DFT results

At the BEEF-vdW level, VCd₃ [Pm3̄m] (-1.5% strain along the [110] axis, no transverse cell relaxation) (remark: not the ground state) shows a computed E_g of 0.00 eV.

At the SevenNet-0 (machine-learned potential) level, CaGaF5 [C2/m] shows a bulk modulus of 75 GPa.

According to DFT-HSE06, Au₂PdIn [I4/mmm] has a ΔH_f of -0.36 eV/atom.

According to DFT-r2SCAN, Rb₃CsAg₂Bi₂ [Pm] (remark: without LO-TO splitting) has an ω_max(Γ) of 164 cm^-1.

At the N12 level, Zr₃TiO [Pm3̄m] shows a V/N of 17.4 Å³/atom.

According to vdW-DF2, Cu2SnSb [P-6m2] (on the lattice of Ni2SnSb) has a mean density of states in a window of roughly ±0.2 eV centred on E_F of 0.374 states/eV per atom.

According to DFT-PBEsol, CsKS [Pnma] has a lowest zone-centre optic mode frequency (negative when imaginary) of 41.84 cm^-1.

At the optPBE-vdW level, CePdIn2 [Cmcm] shows a spin polarisation of the electronic states near the Fermi level of 66.39 % and a maximum atom-resolved spin moment of 0.721 μB.

According to r2SCAN+SOC, MnCu₄Hg₅ [P4/mmm] (under biaxial strain of -2.4% in the (001) plane) has a mean density of states in a window of roughly ±0.2 eV centred on E_F of 0.299 states/eV per atom, a maximum atom-resolved spin moment of 4.125 μB and a magnitude of the largest atomic orbital magnetic moment of 0.010 μB.

At the DFT-r2SCAN level, Sr₃In₂O₆ [I4/mmm] (under biaxial strain of +1.5% in the (001) plane) shows a hole effective mass m_h* harmonically averaged over directions of 0.884 m₀, a total energy per atom referenced to zero strain of 5.018 meV per atom and an average in-plane stress (σ_xx + σ_yy)/2 (tensile > 0) of 3.519 GPa.

At the revTPSS level, HfSiC₂ [P3m1] shows a hole effective mass m_h* harmonically averaged over directions of 0.633 m₀.

At the DFT-HSE06 level, Be2Mg5ZnS8 [C2] shows a V/N of 19.9 Å³/atom.

At the HSEsol level, Pt₄Co₄Ga [I4/mmm] shows a V/N of 13.6 Å³/atom.

According to rVV10, rutile SnO₂ (under uniaxial strain of +1.6% in the [110] direction) has a V/N of 12.9 Å³/atom. As measured, unstrained SnO2 (P42/mnm) has a volume of 11.91 Å³/atom (diffraction).

According to ωB97X, Ba₂Sr₂TiGeS₈ [Pm] (at the lattice parameters of Ba₂Sr₂PbGeS₈) has a computed E_g of 7.95 eV.

At the DFT-HSE06 level, MgCdHg₂Te₄ [P3m1] shows a ρ_calc of 6.220 g/cm^3, a nearest-neighbor distance averaged over all atoms of 2.827 Å, a lattice parameter a of 4.624 Å, a length of lattice vector c of 30.23 Å and a ⟨d⟩ from the Te site to its 4 NNs of 2.832 Å.

At the DFT-HSE06 level, PtTiMoS₆ [P3m1] (at the lattice parameters of PtSnMoS₆) shows a computed E_g of 0.00 eV.

According to PET-OMat-S (machine-learned potential), NiB₄ [R3̄m] (under biaxial strain of -1.6% in the (0001) plane) has a total energy per atom referenced to zero strain of 4.587 meV per atom and an average in-plane stress (σ_xx + σ_yy)/2 (tensile > 0) of -6.700 GPa.

According to DFT-r2SCAN, HfNiSi₃ [Cmmm] has a ρ_calc of 7.265 g/cm^3, a nearest-neighbor distance averaged over all atoms of 2.314 Å, a lattice parameter a of 3.881 Å, a lattice parameter b of 20.13 Å, a length of lattice vector c of 3.763 Å and a ⟨d⟩ from the Hf site to its 14 NNs of 2.929 Å.

At the DFT-r2SCAN level, Pb₃SnCd₂Se₆ [P3̄m1] shows an average electron effective mass of 0.23 m₀.

At the PET-OMat-S (machine-learned potential) level, CoSi [C2/m] shows a V/N of 11.9 Å³/atom.

At the DFT-HSE06 level, Ge₉Si [I4̄] shows a lattice parameter a of 8.941 Å, a length of lattice vector c of 5.654 Å, a ρ_calc of 5.010 g/cm^3 and a nearest-neighbor distance averaged over all atoms of 2.432 Å.

According to DFT-r2SCAN, RbCuC2 [P4/mmm] has a Hill shear modulus of 15.55 GPa, an E_VRH of 40.27 GPa, a C11 of 27.89 GPa, a C12 of 15.51 GPa and a C13 of 0.81 GPa.

At the DFT-PBEsol level, AgNiF₄ [P2₁/c] (90° spiral magnetic order) shows a computed E_g of 0.00 eV.

At the DFT-PBEsol level, vacancy-ordered double perovskite Cs₂PtCl₆ (under uniaxial strain of +1.6% in the [110] direction) shows a V/N of 29.7 Å³/atom. As measured, unstrained Cs2PtCl6 (Fm-3m) has a volume of 29.41 Å³/atom (diffraction).

According to DFT-PBEsol, HgInAsSe [R3m] (sheared by +3.38% between the [11̄00] and [112̄0] axes) has a total energy per atom referenced to zero strain of 2.297 meV per atom and a τ_shear of 0.772 GPa.

According to HSEsol, Ti₈W [I4/mmm] (at the lattice parameters of V₈W) has a mean density of states in a window of roughly ±0.2 eV centred on E_F of 1.088 states/eV per atom.

At the r2SCAN+rVV10 level, B20 RuGe [P2₁3] (under uniaxial strain of +1.5% in the [001] direction) shows a V/N of 14.3 Å³/atom.

According to DFT (LDA), Ag₂NiAu [P4/mmm] (remark: doubtful: the average over energy may be far from the value at the Fermi level itself, and can even change the other way) has a mean density of states in a window of roughly ±0.2 eV centred on E_F of 0.591 states/eV per atom.

According to DFT-PBEsol, delafossite CuGaO₂ [R3̄m] (under uniaxial strain of -0.75% in the [112̄0] direction) has a V/N of 10.9 Å³/atom. When unstrained CuGaO2 (R-3m) is measured, the volume is 11.32 Å³/atom (diffraction).

According to PET-OMAD-S (machine-learned potential), BeZnSeTe [Ima2] has a bulk modulus of 60 GPa.

According to DFT-r2SCAN, Cs₂Ag₂ZrSe₄ [P1] has a ρ_calc of 4.874 g/cm^3, a nearest-neighbor distance averaged over all atoms of 2.789 Å, a lattice parameter a of 7.890 Å, a lattice parameter b of 8.762 Å and a length of lattice vector c of 9.747 Å.